formula, space group, case, theory, volume [Å3/atom], measured
HfW, Cmmm, -, DFT (PBE), 18.4, -
TiN (titanium nitride), -, -, revTPSS, 9.5, volume = 9.51 Å³/atom (diffraction)
YZnIn, Imma, -1.5% uniaxial strain along [010], revPBE, 22.8, -
wurtzite cadmium telluride, -, starting prototype: wurtzite, MACE-MPA-0 (machine-learned potential), 36.9, CdTe (F-43m): volume = 34.01 Å³/atom (diffraction)